DFT results

pyrite-type rhodium diselenide | DFT-PBEsol | Poisson's ratio (Hill average) 0.308 | longitudinal speed of sound in a polycrystal 5.185 km/s | transverse speed of sound in a polycrystal 2.729 km/s | elastic Debye temperature 347.2 K
antifluorite Na2Se (space group Fm-3m), at 2 GPa | DFT-PBEsol | Poisson's ratio (Hill average) 0.296 | longitudinal speed of sound in a polycrystal 4.389 km/s | transverse speed of sound in a polycrystal 2.363 km/s | elastic Debye temperature 272.0 K
SnAg3 (space group Pm-3m, No. 221) | DFT-PBEsol | Poisson's ratio (Hill average) 0.379 | longitudinal speed of sound in a polycrystal 3.675 km/s | transverse speed of sound in a polycrystal 1.620 km/s | elastic Debye temperature 207.2 K
MoH2 (molybdenum dihydride) (space group Fm-3m, No. 225) | DFT-r2SCAN | Poisson's ratio (Hill average) 0.306 | longitudinal speed of sound in a polycrystal 6.750 km/s | transverse speed of sound in a polycrystal 3.567 km/s | elastic Debye temperature 618.4 K
BN (space group F-43m) | DFT-PBEsol | Poisson's ratio (Hill average) 0.123 | Vickers hardness (empirical estimate) 58.63 GPa | longitudinal speed of sound in a polycrystal 16.04 km/s | transverse speed of sound in a polycrystal 10.52 km/s | elastic Debye temperature 1901 K; vs observed: Poisson's ratio = 0.121 (cubic, 298 K, isotropic aggregate average from single-crystal elastic constants), Knoop hardness = 47 GPa (cubic, HK0.1), longitudinal speed of sound = 16000 m/s (zinc blende, orientational average, inelastic X-ray scattering), transverse speed of sound = 11200 m/s (zinc blende, orientational average, inelastic X-ray scattering), Debye temperature = 1860 K (calorimetric, T→0 limit from published cryogenic heat capacities)
A15 IrV3 | DFT-PBEsol | Poisson's ratio (Hill average) 0.284 | longitudinal speed of sound in a polycrystal 6.352 km/s | transverse speed of sound in a polycrystal 3.491 km/s | elastic Debye temperature 489.9 K; vs observed: Debye temperature = 460 K (calorimetric, specific heat)
AlSb (aluminium antimonide) | DFT-PBEsol | Poisson's ratio (Hill average) 0.273 | Vickers hardness (empirical estimate) 4.339 GPa | longitudinal speed of sound in a polycrystal 4.679 km/s | transverse speed of sound in a polycrystal 2.613 km/s | elastic Debye temperature 280.8 K; vs observed: Poisson's ratio = 0.268 (isotropic average of measured elastic constants), Knoop hardness = 4 GPa, longitudinal speed of sound = 4.85 km/s (298 K), transverse speed of sound = 2.84 km/s, Debye temperature = 292 K (referred to 0 K)
body-centered cubic elemental lithium | DFT-PBE | Poisson's ratio (Hill average) 0.359; vs observed: Poisson's ratio = 0.362
Si (elemental silicon), at 4 GPa | DFT-PBEsol | Poisson's ratio (Hill average) 0.262 | longitudinal speed of sound in a polycrystal 8.944 km/s | transverse speed of sound in a polycrystal 5.080 km/s | elastic Debye temperature 627.2 K; vs observed: Si (Fd-3m) at ambient pressure: Poisson's ratio = 0.28 (298 K), longitudinal speed of sound = 8429 m/s, transverse speed of sound = 5.34 km/s, Debye temperature = 649 K (0 K, from elastic constants)
B2 cobalt monoaluminide | PET-OMAD-S (machine-learned potential) | Poisson's ratio (Hill average) 0.238 | longitudinal speed of sound in a polycrystal 7.237 km/s | transverse speed of sound in a polycrystal 4.244 km/s | elastic Debye temperature 625.3 K; vs observed: Debye temperature = 630 K (calorimetric, adiabatic low-temperature calorimetry)
rock-salt LiCl (space group Fm-3m) | DFT-PBE | Poisson's ratio (Hill average) 0.235 | longitudinal speed of sound in a polycrystal 5.360 km/s | transverse speed of sound in a polycrystal 3.152 km/s | elastic Debye temperature 404.3 K; vs observed: Poisson's ratio = 0.217 (rock salt, 300 K, Hill average of single-crystal constants, ultrasonic pulse), longitudinal speed of sound = 5.26 km/s (298 K), transverse speed of sound = 3.108 km/s (rock salt, 300 K, Hill average of measured single-crystal constants, ultrasonic pulse), Debye temperature = 420 K (from measurements near half the Debye temperature)
alpha-Sn (space group Fd-3m) | PET-OMAD-S (machine-learned potential) | Poisson's ratio (Hill average) 0.308 | longitudinal speed of sound in a polycrystal 3.424 km/s | transverse speed of sound in a polycrystal 1.805 km/s | elastic Debye temperature 184.0 K; vs observed: Debye temperature = 210 K (gray); Sn (I41/amd): Poisson's ratio = 0.33 (293 K, annealed), longitudinal speed of sound = 3.32 km/s (298 K), transverse speed of sound = 1.7 km/s (approximate)